Simulation summary

compound; symmetry; system; theory; remark; result; lab value
MnCo4Al5; P4/mmm; (110) surface, 4.0 Å film; HISS; doubtful: it includes the strain energy of another functional's geometry; surface energy 1.40 J/m2; -
Cu3La2Ca (1 1 0) surface; P4/mmm, No. 123; 10.0 Å film; hybrid DFT (HSE06); -; calculated band gap 0.00 eV; -
HfSnSSe3; Pm; sheet, 3 layers; r2SCAN+rVV10; doubtful: the gap is so narrow that the bands may be crossed or inverted; calculated band gap 0.02 eV; -
Ca3N2 (1 0 0) surface; C2/m, No. 12; 12.1 Å film; PET-OMAD-S (machine-learned potential); -; surface energy 0.80 J/m2; -
Cu9Ag (1 0 1) surface; P4/mmm, No. 123; 5.1 Å film; DFT (r2SCAN); doubtful: the k-mesh, or the interpolation on it, may be too coarse; density of states within about 0.2 eV of the Fermi level 0.300 states/eV per atom; -
ZnCu4Ge; P-1, No. 2; -; DFT (PBEsol); -; calculated band gap 0.00 eV; -
clinopyroxene InNaGe2O6; -; neutral point defect Na_In, 40-atom cell; PBEsol+D3(BJ); -; "calculated widest gap near the Fermi level 2.554 eV; calculated gap between filled and empty levels 0.018 eV"; -
Ga2Al2B3As7; I-4m2; -; DD-r2SCANH; -; "calculated widest gap near the Fermi level 1.418 eV; calculated gap between filled and empty levels 1.418 eV"; -
Ta2AuAl; P4mm; -; DFT (PBEsol); -; elastic constant C44 75.71 GPa; -
tetragonal NbYO4; -; point defect Mn_Nb, 1 in 10; DFT (PBEsol); -; "calculated widest gap near the Fermi level 1.397 eV; calculated gap between filled and empty levels 1.397 eV"; undoped NbYO4 (monoclinic fergusonite, C2/c): band gap = 4.55 eV (powder, UV-vis diffuse reflectance)
Co2MnTa; Fm-3m, No. 225; substitutional vanadium on the Mn site, 1 in 8; DFT (r2SCAN); -; "lattice constant a 5.954 Å; mean distance from the doped site to its 8 nearest neighbours 2.584 Å; change in volume per atom 0.220 %"; -
Ga3InPSb3; Amm2, No. 38; point defect Te_Sb (next to 3 Ga and 1 In), 1 in 12; rVV10; -; calculated gap between filled and empty levels 0.000 eV; -
Cu3CoY8S4; Cm, No. 8; -; DFT (PBEsol); -; calculated band gap 0.00 eV; -
GaAl3V8; Immm, No. 71; -; DFT (r2SCAN); -; "density of states within about 0.4 eV of the Fermi level 0.882 states/eV per atom; energy of mixing from V2Ga and V2Al in the I4/mmm structure 0.959 meV/atom"; -
SrLaPt2P2; P-3m1; (11-20) surface, 4.1 Å film; hybrid DFT (HSE06); -; calculated band gap 0.00 eV; -
A15 SnMo3; -; point defect Pb_Sn, 1 in 8; DFT (r2SCAN); -; "lattice constant a 5.101 Å; mean distance from the doped site to its 12 nearest neighbours 2.876 Å; change in volume per atom 0.430 %"; -
Cd3S2Te; Imm2; (010) surface, 12.8 Å film; r2SCAN+D3(BJ)-ATM+SOC; doubtful: it includes the strain energy of another functional's geometry; surface energy 0.54 J/m2; -
Ni8Pt2Fe; -; (100) thin film, about 12 Å thick (on the ordered crystal's own axes), with Mn for the outermost Pt; DFT (r2SCAN); -; net moment 1.19 μB/atom; -
Zn2MgS3; P31m, No. 157; point defect Br_S (next to 4 Zn), 1 in 18; DFT (LDA); doubtful: it includes the strain energy of another functional's geometry; substitution energy 1.89 eV; -
ScNaAsPO7; P1, No. 1; -; r2SCANh; -; calculated band gap 5.98 eV; -
Pt2CoNi3; Pm, No. 6; -; EAM (force field); -; "shear modulus (Hill average) 56.98 GPa; Young's modulus (Hill average) 156.1 GPa; highest zone-centre vibration of the computed cell 280.4 cm⁻¹; energy of mixing from NiPt and NiCo in the P2/m structure -33.42 meV/atom; Poisson's ratio (Hill average) 0.370; longitudinal speed of sound in a polycrystal 4.360 km/s"; -
CoZrScSi2; C2/m, No. 12; -; hybrid DFT (HSE06); -; density of states within about 0.2 eV of the Fermi level 0.305 states/eV per atom; -
Ru3TaTi2 (0 1 0) surface; Cmmm, No. 65; 13.0 Å film; GAM; -; density of states within about 0.2 eV of the Fermi level 0.629 states/eV per atom; -
Ga2Zn2Mn3 (1 0 0) surface; C2/m, No. 12; 4.5 Å film; hybrid DFT (HSE06); doubtful: it includes the strain energy of another functional's geometry; surface energy 1.25 J/m2; -